Calculated properties

Compound, Space group, Case, measured, Method, Remark, Result
rock-salt LiF, -, +0.5% axial strain in the [001] direction, "unstrained LiF (NaCl structure, Fm-3m): band gap 13.6 eV", GW (G0W0 from PBE), -, calculated band-gap energy 13.27 eV
WVS2Se2, P3m1, -, -, PBE, -, N(E) within ~0.2 eV of EF 0.249 states/eV per atom; spin polarization around the Fermi energy -42.48 %; highest spin moment of any atom 1.000 μ_B
NaSrIn3P4, P-43m, -, -, PBE, without LO-TO splitting, top zone-centre optical mode 346 cm⁻¹
B4SbAs3, P-43m, -, -, PBE+D3, -, calculated band-gap energy 1.06 eV
GeS, -, "sheet, -1% biaxial strain in its plane", -, HSE06@PBE, -, VBM depth below vacuum 5.30 eV
ordered Ge0.5Si0.5O2, Cmmm, (001) plane strained biaxially by +2%, -, PBEsol, -, a-axis length 6.183 Å; b lattice parameter 6.251 Å; lattice constant c 2.755 Å; mass density 5.136 g cm⁻³; average nearest-neighbor distance 1.822 Å; shortest Si nearest-neighbour distance 1.794 Å
TaS2, -, two-dimensional crystal, -, PBE, -, N(E) within ~0.2 eV of EF 0.771 states/eV per atom
rutile-type ZrO2, -, -, "ZrO2 (P21/c): volume 11.73 Å³/atom (298 K, diffraction)", rigid-ion Morse (force field), -, average volume per atom 12.8 Å³/atom
GaAlNP, R3m, -, -, PBE, -, Hill-averaged shear modulus GH 45.81 GPa; modulus of elasticity (Hill average) 119.3 GPa; elastic constant C11 152.2 GPa; elastic constant C12 71.95 GPa; elastic constant C13 59.77 GPa; elastic constant C33 228.1 GPa
γ-GaSe, R3m, +1.2% biaxial strain in the (0001) plane, -, r2SCAN+D3(BJ), -, lowest zone-center optical phonon frequency (negative if imaginary) 60.81 cm⁻¹
ordered Sn0.75Ge0.25O, C2/m, under 4.5 GPa pressure, -, GLLB-SC, doubtful, harmonic mean of the directional hole effective masses 1.328 m0
TiWCO, R3m, -, -, PET-MAD-S 1.6 (machine-learned potential), -, lowest zone-center optical phonon frequency (negative if imaginary) 126.3 cm⁻¹
Au2PdSn, P-6m2, -, -, LDA, -, N(E) within ~0.2 eV of EF 0.470 states/eV per atom
Cd5Hg3Te8, Cm, -, -, PET-MAD-S 1.6 (machine-learned potential), -, average volume per atom 35.3 Å³/atom
HfSiO4, F-43m, -, HfSiO4 (I41/amd): volume 10.73 Å³/atom (diffraction), PBE, -, average volume per atom 23.0 Å³/atom
Bi3SbTe6, Pm, (001) plane strained biaxially by +3%, -, GFN1-xTB (tight binding), -, strain-induced change in total energy 9.772 meV per atom; average of the two in-plane principal stresses (tension taken as positive) 1.696 GPa
Sr2SnHfO6, P4/mmm, -, -, PBEsol, -, E_form -2.90 eV/atom
molybdomenite (PbSeO3), -, -, "a = 4.544, b = 5.514, c = 6.634 Å (single crystal, single-crystal X-ray diffraction, on the paper's own axes), density 7.12 g/cm³ (molybdomenite, monoclinic, X-ray density)", rev-vdW-DF2, -, a-axis length 4.522 Å; b lattice parameter 5.563 Å; lattice constant c 6.615 Å; mass density 6.960 g cm⁻³; average nearest-neighbor distance 1.892 Å; lattice parameter β (conventional cell) 106.6 °
KLaSnRuO6, F-43m, -, -, r2SCAN, -, N(E) within ~0.2 eV of EF 0.413 states/eV per atom; spin polarization around the Fermi energy -99.74 %; highest spin moment of any atom 1.408 μ_B
zinc-blende MoN, -, -, MoN (P63mc): volume 10.01 Å³/atom (diffraction), LDA, -, average volume per atom 12.1 Å³/atom
NiPtTe2, P-3m1, -, -, PBE, -, "mass density 10.34 g cm⁻³; average nearest-neighbor distance 2.717 Å; a-axis length 4.174 Å; lattice constant c 5.419 Å; ⟨dNN⟩ (Ni site, 8-fold coordination) 2.720 Å"
PbSi3C2Ge2, Cmm2, -1% axial strain in the [001] direction, -, PBE, -, "N(E) within ~0.2 eV of EF 0.319 states/eV per atom; strain-induced change in total energy 0.537 meV per atom; uniaxial stress (+ tensile, − compressive) -0.856 GPa"
2H-AlN, -, +1.6% axial strain in the [11-20] direction, unstrained AlN (P63mc): volume 10.43 Å³/atom (diffraction), MEAM (force field), -, average volume per atom 10.5 Å³/atom
PdS, P42/mmc, -, PdS (P42/m): density 6.7 g/cm³ (300 K), PBE, -, "mass density 5.970 g cm⁻³; average nearest-neighbor distance 2.344 Å; a-axis length 3.540 Å; lattice constant c 6.148 Å; ⟨dNN⟩ (Pd site, 4-fold coordination) 2.344 Å"